HfTiCSi [Pm], +2% (100) biaxial strain by PET-OMAD-S (machine-learned potential) → energy relative to the unstrained cell 11.00 meV/atom, mean in-plane stress, positive in tension 6.048 GPa
TiTaCo₃Ag [R3m], constrained to the TiTaCo₃Cu lattice by PBEsol+DMFT → largest lasting moment of a d shell in the paramagnet 0.194 μB, largest instantaneous moment of a d shell 1.638 μB, mass enhancement of the quasiparticles 1.297
SrMgAg2In2 [P-3m1] by r2SCAN → volume 24.9 Å³ per atom
Sr₂Fe₃O₅ [Immm] by BEEF-vdW → net magnetic moment 1.07 μB per atom
SrNiCuAu [Pm], +0.5% (100) biaxial strain by HLE17 → density of states within about 0.2 eV of the Fermi level 0.418 states/eV per atom
BaZnBi₂ [I4/mmm] by r2SCAN → formation energy -0.61 eV per atom
ordered PbMo₀.₅W₀.₅O₄ [I4̄] by r2SCAN → formation energy -2.05 eV per atom
Eu₂H₃Cl [P3̄m1] by r2SCAN → formation energy -1.23 eV per atom
Cr3Rh13 [Amm2] by PBEsol → volume 13.2 Å³ per atom
cadmium(II) fluoride [Pnma], constrained to the CaF₂ lattice by r2SCAN → shear modulus (Hill average) 26.48 GPa, Young's modulus (Hill average) 71.94 GPa, Poisson's ratio (Hill average) 0.359, longitudinal speed of sound in a polycrystal 4.218 km/s, transverse speed of sound in a polycrystal 1.980 km/s, elastic Debye temperature 287.3 K [lab value: unstrained CdF2 (Fm-3m): shear modulus = 33 GPa, Debye temperature = 328 K; unstrained CdF2 (fluorite, Fm-3m): Poisson's ratio = 0.358 (295 K, Hill average of single-crystal constants, ultrasonic pulse), longitudinal speed of sound = 4.838 km/s (295 K, Hill average of single-crystal constants, ultrasonic pulse), transverse speed of sound = 2.26 km/s (295 K, Hill average of single-crystal constants, ultrasonic pulse)]
RuAsTe [P2₁] by TM (remark: doubtful: it includes the strain energy of another functional's geometry) → formation energy -0.38 eV per atom
YAgTe₂ [P3̄m1] by AM05 → volume 27.4 Å³ per atom
WVO4 [I41md] by optB88-vdW → density of states within about 0.4 eV of the Fermi level 0.403 states/eV per atom
silicon dioxide [I4₁/amd] by HSE06@PBE → calculated band gap 8.18 eV [lab value: SiO2 (amorphous, fused silica): band gap = 9.0 eV (298 K)]
ordered Ta₈Al₀.₅Ga₀.₅ [C2/m], at p = 7.5 GPa by PBEsol → volume 16.8 Å³ per atom
LiSc4Co2 [R-3m], on the lattice of LiSc4Ir2 by WC → calculated band gap 0.00 eV
C₂H₁₂In₂N₂ [P2₁/c] by rVV10 → mean electron effective mass 0.95 electron masses
strontium metaniobate [Pbcn], constrained to the CaNb₂O₆ lattice by r2SCAN (remark: doubtful) → hole mass (harmonic mean over directions) 2.288 m_e
alpha-arsenic(III) telluride [C2/m] by r²SCAN+D3(BJ) → calculated band gap 0.53 eV [lab value: band gap = 1.0 eV (monoclinic, 0 K)]
TaIrNi₂ [P4/mmm] by AM05 → density of states within about 0.2 eV of the Fermi level 0.369 states/eV per atom, mean Fermi velocity 2.520 10⁵ m/s
inverse trirutile WV₂O₆, -0.75% [100] uniaxial strain by HSE06 → largest spin moment on one atom 1.626 μB [lab value: unstrained WV2O6 (P42/mnm): ordered moment = 0.9 μB (for V, neutron powder diffraction)]
Sr₂Cu₂O₅ [Pbam], -3% [001] uniaxial strain by r2SCAN (remark: doubtful) → energy relative to the unstrained cell 5.614 meV/atom
Sc₄CSeS₂ [P1̄] by BEEF-vdW (remark: doubtful: it includes the strain energy of another functional's geometry) → energy relative to the Cmmm order 29.92 meV/atom
Sr₂IrRhZn₄ [Amm2], sheared by +1.12% between the [001] and [100] axes by HSE06 → calculated band gap 0.00 eV